Computed values

formula; symmetry; system; functional; remark; E_vac − E_F [eV]; experiment
ThCr2Si2-type BaRu2As2; -; (101) surface, 7.9 Å film; DFT-PBE; -; 4.13; -
Hf2ZrSnSe8; -; sheet; DFT (r2SCAN); -; 6.12; -
ordered Mg0.75Cd0.25; -; (0001) film, about 10 Å thick, with Pb for the outermost Cd; WC; -; 3.41; -
CaNi2P2; I4/mmm; (100) surface, 7.7 Å film; DFT (r2SCAN); -; 3.90; -
SnGeH; -; sheet, with F for the outermost H; DFT-PBE; doubtful; 6.81; -
Mg3Zn2O5; C2/m; (100) surface, 12.9 Å film; DFT-PBEsol; -; 5.13; -
MoTe2; P21/m, No. 11; sheet, 1 layer; PBE+D3(BJ); -; 4.45; MoTe2 (1T' (monoclinic), P21/m): work function = 4.5 eV (film, UPS)
face-centered cubic Ru; -; (111) surface, 15.2 Å film; r2SCAN+rVV10; -; 5.04; Ru (hcp, P63/mmc): work function = 4.71 eV (298 K)
Ni3Sn-type Ti3In; -; (0001) surface, 9.5 Å film; DFT-PBE; -; 4.23; -
In; -; (110) film, about 13 Å thick, with Ag for the outermost In; DFT (r2SCAN); -; 4.14; -
Ag2CuSn; P21/m, No. 11; (010) surface, 4.5 Å film; DFT-PBEsol; -; 4.49; -
ZrPtSi2; Pmn21, No. 31; (010) surface, 11.5 Å film; rev-vdW-DF2; -; 3.86; -